DFT (LDA) run on 2H-Se2V (P63/mmc) finished: magnetic moment = 0.21 Bohr magnetons per atom
DFT-r2SCAN run on CsNdO2 (R-3m) finished: magnetic moment = 0.75 Bohr magnetons per atom
DFT-r2SCAN run on Fe2Pr (Fd-3m) (remark: doubtful: the run may have ended in a false, metastable or unconverged electronic or spin state) finished: magnetic moment = 1.99 Bohr magnetons per atom
LDA (VWN) run on D019 WCo3 (P63/mmc) finished: magnetic moment = 0.15 Bohr magnetons per atom
r2SCAN+rVV10 run on Heusler AlIr2Mn (Fm-3m) finished: magnetic moment = 1.02 Bohr magnetons per atom
DFT-PBEsol run on NiO (R-3m), -2.25% uniaxial strain along [11-20] finished: magnetic moment = 0.00 Bohr magnetons per atom
DFT (LDA) run on AlFe8 (I4/mmm) finished: magnetic moment = 1.79 Bohr magnetons per atom
DD-RSH-CAM run on MnTe (Cmc21), -1.2% biaxial strain in the (100) plane finished: magnetic moment = 0.00 Bohr magnetons per atom
BEEF-vdW run on PSeV (Immm), on the lattice of NbPSe finished: magnetic moment = 0.07 Bohr magnetons per atom
MS1 run on InMn (P6/mmm), +2% uniaxial strain along [11-20], other dimensions held finished: magnetic moment = 1.85 Bohr magnetons per atom
DFT-PBEsol run on Co2Si2Tb (I4/mmm) finished: magnetic moment = 1.23 Bohr magnetons per atom
N12 run on HgMnO2Se2Sr2 (Cm) finished: magnetic moment = 0.00 Bohr magnetons per atom
v2-sregTM run on Fe2Gd2Mn (Immm), at 5 GPa finished: magnetic moment = 2.61 Bohr magnetons per atom
PBEsol+SOC run on Ti2PdFeZn2In2 (P-4m2) finished: magnetic moment = 0.12 Bohr magnetons per atom
DFT (LDA) run on CrCo2GaC (P4/mmm) finished: magnetic moment = 0.51 Bohr magnetons per atom
HISS run on CrGeF6 (R-3) finished: magnetic moment = 0.50 Bohr magnetons per atom
DFT-HSE06 run on CoIr2Ni (C2/m) finished: magnetic moment = 1.08 Bohr magnetons per atom
DFT-r2SCAN run on eta-Mn3N2 (I4/mmm), -2.4% uniaxial strain along [001], other dimensions held finished: magnetic moment = 0.00 Bohr magnetons per atom
DFT (LDA) run on CrAl (Pm-3m) (remark: not the ground state) finished: magnetic moment = 1.33 Bohr magnetons per atom
BEEF-vdW run on inverse Heusler Mn2RuSn (F-43m), -0.5% biaxial strain in the (111) plane finished: magnetic moment = 1.82 Bohr magnetons per atom
DFT-r2SCAN run on full-Heusler AlCo2Mn, +1.6% biaxial strain in the (001) plane finished: magnetic moment = 1.05 Bohr magnetons per atom; vs experimental value: unstrained AlCo2Mn (Fm-3m): saturation moment per atom 1.018 μB
MS0 run on AlMnPtRh (F-43m), on the lattice of MnCoPtAl finished: magnetic moment = 1.22 Bohr magnetons per atom
DFT-r2SCAN run on NaPVO4 (I-4), on the lattice of NaBVO4 finished: magnetic moment = 0.43 Bohr magnetons per atom
DFT-r2SCAN run on Ge3Hf2Mn3Sc (Amm2) finished: magnetic moment = 1.00 Bohr magnetons per atom
PBEsol+U run on CuEuFS (P4/nmm) finished: magnetic moment = 1.75 Bohr magnetons per atom
vdW-DF-cx run on Co2Ga3Mn (P4/mmm) finished: magnetic moment = 0.39 Bohr magnetons per atom
DFT (LDA) run on Mg2NiO3 (Immm), -1.5% uniaxial strain along [100] finished: magnetic moment = 0.00 Bohr magnetons per atom
DFT-r2SCAN run on Co2Si (Fm-3m) (remark: doubtful) finished: magnetic moment = 0.15 Bohr magnetons per atom
DFT-r2SCAN run on AlMn (Pm-3m), +1% biaxial strain in the (111) plane finished: magnetic moment = 1.67 Bohr magnetons per atom
PBE0 run on Cd2MnS3 (P63mc), +3% biaxial strain in the (11-20) plane, other dimensions held (remark: not the ground state) finished: magnetic moment = 0.83 Bohr magnetons per atom
DFT (LDA) run on FePdCu2 (P4mm), +2% uniaxial strain along [100], other dimensions held finished: magnetic moment = 0.75 Bohr magnetons per atom
LAK run on AlFeNiTi (F-43m), +3% biaxial strain in the (001) plane finished: magnetic moment = 0.25 Bohr magnetons per atom